Simulation summary

We ran r²SCAN on the tantalum niobium vanadium oxide TaNb$_2$VO$_{10}$ (space group Pm, monoclinic) and found that its volume is 13 Å³ per atom.
We ran rev-vdW-DF2 on BiSb$_3$Se$_2$Te$_4$ (space group R3m, rhombohedral) and found that its lattice constant a is 4.258 Å, its lattice constant c is 59.68 Å, its density is 6.607 g/cm³ and its mean distance to the nearest neighbour is 3.008 Å.
When In3AlSb2P2 (space group Amm2) is calculated with PET-OMat-S+D3(BJ) (machine-learned potential), the volume is 29 Å³ per atom.
Measurements on unstrained TiO2 (P42/mnm) find a volume of 10.40 Å³/atom (diffraction). We ran PBEsol on rutile TiO2 (space group P42/mnm) (+2.4% biaxial strain in the (100) plane) and found that its volume is 11 Å³ per atom.
We ran AM05 on GeSi2 (space group Imm2) (at 2 GPa) and found that its theoretical band gap is 0.5 eV.
When the strontium lead tin oxide SrPbSn$_2$O$_6$ (space group Amm2, orthorhombic) is calculated with PBE0, the theoretical band gap is 3.2 eV.
We ran PBE on Sb2MnFeO6 (space group R3) (remark: doubtful: it includes the strain energy of another functional's geometry) and found that its formation energy is -1.2 eV per atom.
When YBi2FeO6 (space group R3) is calculated with PET-OMat-S (machine-learned potential), the elastic constant C44 is 35.16 GPa, the Poisson's ratio (Hill average) is 0.334, the longitudinal speed of sound in a polycrystal is 4.259 km/s, the transverse speed of sound in a polycrystal is 2.128 km/s and the elastic Debye temperature is 291.6 K.
Measurements on Sb2S3 (Pnma) find a volume of 24.41 Å³/atom (diffraction). When antimony(III) sulfide (Sb$_2$S$_3$) (space group R-3m, rhombohedral) is calculated with PBE+D3(BJ), the volume is 24 Å³ per atom.
When LiLaAg$_2$ intermetallic (space group P4/mmm, tetragonal) is calculated with rSCAN, the density of states within about 0.2 eV of the Fermi level is 0.644 states/eV per atom and the mean Fermi velocity is 5.304 10⁵ m/s.
When HfZr2VO8 (space group Pmm2) is calculated with r²SCAN, the largest spin moment on one atom is 0.931 μB.
We ran PBE on La$_4$CrIn intermetallic (space group F-43m, cubic) and found that its formation energy is 0.0 eV per atom.
Experiment gives MoWS2Se2 (alloy, P63/mmc) an optical gap of 1.74 eV (nanostructure, UV-Vis absorbance). When MoWS$_2$Se$_2$ (space group Pm, monoclinic) (-1.5% isotropic strain within the (001) plane) is calculated with r²SCAN, the theoretical band gap is 1.1 eV.
We ran GFN1-xTB (tight binding) on Ge$_3$C (space group P3m1, trigonal) (shear strain of +2.25% between the [11-20] and [1-100] directions) and found that its theoretical band gap is 0.0 eV.
When the lead cadmium sulfide PbCdS$_2$ (space group I4/mcm, tetragonal) (at a pressure of 4.5 GPa) is calculated with r²SCAN, the change in volume is -6.433 %.
In experiments on BaS (Fm-3m), the electronic permittivity is 4.64 (rock-salt) and the refractive index is 2.155 (at 589 nm). When rock-salt BaS (space group Fm-3m) is calculated with PBEsol, the mean electronic relative permittivity is 5.004, the long-wavelength refractive index (mean over directions) is 2.237 and the birefringence (extraordinary less ordinary index) is 0.000.